DFT results

Compound & Space group & Functional & Average volume per atom [Å³ per atom] & measured \\
\hline
Cd1 Ge4 Ir3 Na2 & No. 21 & r2SCAN & 19 & - \\
gersdorffite (NiAsS) & No. 198 & r2SCAN & 15 & volume = 15.34 Å³/atom (diffraction) \\
Br5 Hg1 Rb3 & No. 140 & r²SCAN+rVV10 & 35 & - \\
double perovskite Ba2MnWO6 & Fm-3m & HSE06 & 14 & - \\
CaVSi2O6 & C2/c & HSE06 & 11 & - \\
Cu1 H2 Mn1 Ni6 & No. 225 & r2SCAN & 9 & - \\
OsReAsS3 & P21 & r²SCAN+rVV10 & 16 & - \\
As4 Cd2 Sr3 & No. 12 & r²SCAN+rVV10 & 26 & - \\